DFT results

## NaCl-type scandium bismuthide, [111] axis strained uniaxially by -0.5%
PBE results
theoretical band gap: 0.00 eV

## O2SSrZr (P4/mmm, No. 123)
r²SCANh results
theoretical band gap: 3.18 eV

## AsGaInN (Pmm2, No. 25), (100) biaxial strain, ε = -3%
LDA results
theoretical band gap: 0.00 eV

## Mo2S3Te (Pmn21)
LDA results
theoretical band gap: 0.32 eV

## copper manganese oxide (CuMnO2) (P-1, No. 2), at 4.5 GPa
PBE results
theoretical band gap: 0.65 eV

## HgCd3S2Se2 (P3m1), +3% biaxial strain in the (0001) plane
HSE06@PBE results
theoretical band gap: 0.98 eV

## strontium magnesium hydride (SrMgH4) (Cmc21, No. 36), at 6 GPa
HSE06@PBE results
theoretical band gap: 3.41 eV

## intermetallic Mn2FeCo3Ni6 (Pmm2, No. 25), (001) biaxial strain, ε = +1.6%
r2SCAN results
theoretical band gap: 0.00 eV

## MgZnSe2 (R-3m), at 0.5 GPa
HSE06@PBE results
remark: doubtful: the step to a band edge, which was taken from another method's bands, may not hold here
theoretical band gap: 1.11 eV

## HfS2Se2Zr, 2D sheet, under an in-plane biaxial strain of +2%
PBEsol results
theoretical band gap: 0.73 eV

## AlTaO4 (aluminum tantalate) (I-4m2, No. 119)
HSE06 results
theoretical band gap: 3.71 eV

## gallium indium nitride (GaInN2) (P3m1, No. 156)
RPBE results
theoretical band gap: 0.29 eV
experiment: In0.5Ga0.5N (alloy, wurtzite, P63mc): band gap = 1.75 eV (film, 295 K, optical absorption)

## Al7As2N2P3 (Cm, No. 8), at 1.5 GPa
LDA results
theoretical band gap: 0.82 eV

## Ca2NBr (calcium nitride bromide) (R-3m, No. 166)
HSE06@PBE results
theoretical band gap: 3.75 eV

## cubic barium yttrium tantalate
HSE06 results
theoretical band gap: 4.97 eV
experiment: band gap = 4.6 eV (powder, diffuse reflectance)

## Hf3TiN2 (Amm2), +1.2% uniaxial strain along [001]
PBEsol results
theoretical band gap: 0.00 eV